Simulation summary

Compound & Functional & Remark & Formation energy per atom [eV/atom] & lab value \\
\hline
HP3-silicon disulfide & LAK & doubtful: it includes the strain energy of another functional's geometry & -0.78 & SiS2 (Ibam): formation enthalpy = -250 kJ/mol (298 K, thermochemical tables) \\